Computed values

| formula | symmetry | case | theory | remark | result | experimental value |
|---|---|---|---|---|---|---|
| LaPdMnGe2 | I-4m2, #119 | - | r2SCAN | - | D(E) averaged from about 0.4 eV below to about 0.4 eV above E_F 0.352 states/eV per atom; spin polarisation near the Fermi level 6.44 %; largest local spin magnetic moment μ_spin 3.985 μ_B | - |
| high-pressure UO3 | - | - | HSE06 | - | lattice parameter a 5.261 Å; cell length b 5.506 Å; cell parameter along the c axis 7.596 Å; mass density 8.634 g/cm3; average nearest-neighbor distance 1.892 Å; shortest interatomic distance 1.786 Å | a = 5.224 Å (X-ray diffraction, on the paper's own axes), density = 8.85 g/cm³ (η, X-ray) |
| NaO (110) | Cmce, #64 | thickness t = 4.3 Å | HSE06 | - | computed band-gap energy 3.05 eV | - |
| Nb3Te4 | P63/m | Mo substituting for Nb, 1 in 12 | r2SCAN | - | lattice parameter a 10.78 Å; cell parameter along the c axis 3.657 Å; average distance from the impurity site to the 8 nearest atoms 2.843 Å; ΔV/V (per-atom volumes) -0.423 % | - |
| Hf2Zr5TaN8 | P1, #1 | C-for-N substitution (C_N) (site 8 of 8), substituted fraction x = 1/16 | MACE-MPA-0 (machine-learned potential) | - | substitutional energy 1.50 eV | - |
| Ga4Se3S | Pmc2_1, #26 | 2D sheet, 1 monolayer | PET-OMat-S+D3(BJ) (machine-learned potential) | - | cleavage energy 0.29 J m-2 | - |
| Bi2Pd (110) | Fm-3m, #225 | thickness t = 14.3 Å | PBEsol | doubtful | D(E) averaged from about 0.2 eV below to about 0.2 eV above E_F 0.532 states/eV per atom | - |
| Ba2LaTaO6 | R-3, #148 | Li-for-Ta substitution (Li_Ta), substituted fraction x = 1/4 | r2SCAN | - | total spin moment m_s of the cell 4 μ_B; largest local spin magnetic moment μ_spin 0.500 μ_B | - |